First-principles data

AlFe (Pm-3m); EAM (force field); volume: 13.5 Å3/atom [expt.: volume 12.32 Å³/atom (diffraction)]